First-principles data

## Ba2CaAu [Pmmn]
PET-OMat-S (machine-learned potential) results
atomic volume: 45.4 Å³/atom

## YP [Pm-3m]
MS2 results
atomic volume: 20.8 Å³/atom
experiment: YP (Fm-3m): volume 22.69 Å³/atom (diffraction)

## TaZrCo4Mo2 [P-4m2]
r2SCAN results
atomic volume: 13.6 Å³/atom

## CdPb4Te5 [C2/m, monoclinic], under 4.5 GPa
PET-OMat-S (machine-learned potential) results
atomic volume: 31.0 Å³/atom